Calculated properties

Task: estimate the revPBE result for marcasite FeTe2 [Pnnm] (remark: doubtful: it includes the strain energy of another functional's geometry).
Answer: enthalpy of formation -0.1 eV per atom
As measured, it has a formation enthalpy of -17.3 kcal/mol, or -0.25 eV/atom (ε, 298 K).

Task: estimate the RPBE result for a free-standing 2D crystal of PbVPCl (in the TaPbPCl lattice) (remark: doubtful).
Answer: density of electronic states g(E) within roughly 0.2 eV on either side of the Fermi level 0.396 states/eV per atom

Task: estimate the GGA-PBEsol result for Ni3PtGeSi3 [Pm] (+4.5% isotropic strain within the (010) plane).
Answer: longest center-to-vertex distance in the Ge coordination polyhedron 2.531 Å and εzz (z normal to the (010) plane) -6.907 %

Q: What does mBJ give for Al2Ga2AsSb3 [R3m]?
A: The directional harmonic mean hole mass ⟨1/mh*⟩⁻¹ is 0.173 m₀.

Task: estimate the GGA-PBE result for V2TaMoO8 [Cmmm] (-0.75% uniaxial strain along [100]).
Answer: density of electronic states g(E) within roughly 0.4 eV on either side of the Fermi level 0.479 states/eV per atom, spin polarisation of the electronic states near the Fermi level 77.12 %, largest local spin magnetic moment μ_spin 1.538 Bohr magnetons, E_strained − E_unstrained 0.974 meV per atom and σ (uniaxial, tension positive) -3.309 GPa

Q: What does GGA-PBEsol give for Sr2TiSnO6 [I4/m] (-0.8% uniaxial strain along [001])?
A: The volume per atom is 12 Å^3/atom.

Task: estimate the DFT-LDA result for ScAlO3 [P63/mmc].
Answer: compression modulus 220 GPa
In the lab, ScAlO3 (GdFeO3-type perovskite, Pnma) shows a bulk modulus of 218 GPa (isothermal, from high-pressure compression).

Task: estimate the r2SCAN meta-GGA result for defect chalcopyrite Al2CdS4 (+2.4% isotropic strain within the (110) plane).
Answer: E_strained − E_unstrained 6.745 meV per atom and half-trace of the in-plane stress tensor (compression negative) 2.058 GPa

Q: What does GGA-PBEsol give for ZnS [P63mc] (on the lattice of ZnSe)?
A: The average nearest-neighbour interatomic distance is 2.439 Å and the average nearest-neighbor distance at the 4-coordinate S site is 2.443 Å.

Q: What does r2SCAN meta-GGA give for beta-TaNO [P21/c] (-1.2% uniaxial strain along [001])?
A: The average electron effective mass is 0.89 m₀.

Task: estimate the GGA-PBEsol result for LaSe [Fm-3m] (on the lattice of LaTe).
Answer: density of electronic states g(E) within roughly 0.2 eV on either side of the Fermi level 0.767 states/eV per atom and average vF 5.558 10⁵ m/s

Task: estimate the GGA-PBEsol result for LuAlNb2O8 [Cm] (remark: doubtful: it includes the strain energy of another functional's geometry).
Answer: enthalpy of formation -3.0 eV per atom

Task: estimate the GGA-PBEsol result for ZnNiCr2 [P4/mmm] (remark: not the ground state).
Answer: volume per atom 12 Å^3/atom

Task: estimate the GGA-PBEsol result for KAlSiO4 [P31c] (-2% biaxial strain in the (0001) plane).
Answer: a-axis lattice constant 5.054 Å, c 8.862 Å, crystal density 2.679 g cm⁻³, average nearest-neighbour interatomic distance 1.823 Å, shortest Al–X distance (X in the first shell) 1.743 Å and longest center-to-vertex distance in the Al coordination polyhedron 1.746 Å
Measurements on unstrained KAlSiO4 (P31c) find a = 5.157, c = 8.706 Å (diffraction). Measurements on unstrained KAlSiO4 (kaliophilite) find a density of 2.65 g/cm³ (X-ray density).

Task: estimate the GGA-PBE result for TiHfGe2 [Pmn21].
Answer: volume per atom 17 Å^3/atom

Q: What does r2SCAN meta-GGA give for SiMoN2 [P4/mmm]?
A: The density of electronic states g(E) within roughly 0.2 eV on either side of the Fermi level is 0.559 states/eV per atom and the average vF is 5.951 10⁵ m/s.

Task: estimate the DFT-LDA result for α-Ta5Si3 (+1% isotropic strain within the (001) plane).
Answer: density of electronic states g(E) within roughly 0.4 eV on either side of the Fermi level 0.367 states/eV per atom, E_strained − E_unstrained 4.221 meV per atom and half-trace of the in-plane stress tensor (compression negative) 4.362 GPa

Q: What does GGA-PBE give for BC2N [P2221]?
A: The a-axis lattice constant is 3.602 Å, the length of lattice vector b is 3.650 Å, the c is 3.608 Å, the crystal density is 3.420 g cm⁻³ and the average nearest-neighbour interatomic distance is 1.555 Å.

Q: What does GGA-PBEsol give for WTa3C4 [R-3m] (uniaxial strain ∥ [0001]: -1%)?
A: The a-axis lattice constant is 3.135 Å, the c is 30.28 Å, the crystal density is 14.98 g cm⁻³, the average nearest-neighbour interatomic distance is 2.199 Å, the shortest Ta–X distance (X in the first shell) is 2.207 Å and the longest center-to-vertex distance in the Ta coordination polyhedron is 2.218 Å.

Q: What does r2SCAN meta-GGA give for WN2 [Fd-3m]?
A: The volume per atom is 26 Å^3/atom.
In the lab, WN2 (R-3m) shows a volume of 13.18 Å³/atom (diffraction).

Task: estimate the GGA-PBEsol result for SrBaNCl [R3m].
Answer: crystal density 4.604 g cm⁻³, average nearest-neighbour interatomic distance 2.771 Å, a-axis lattice constant 3.952 Å, c 21.96 Å and average nearest-neighbor distance at the 6-coordinate Cl site 3.204 Å

Q: What does rev-vdW-DF2 give for SnWO5 [Pmma]?
A: The volume per atom is 15 Å^3/atom.

Task: estimate the DFT-LDA result for TiSiO4 [P2] (remark: doubtful: it includes the strain energy of another functional's geometry).
Answer: enthalpy of formation -3.1 eV per atom

Task: estimate the MACE-MPA-0 (machine-learned potential) result for In2Cu3ScO6 [C2/m] (remark: without LO-TO splitting).
Answer: highest optical phonon frequency at Γ 632 cm-1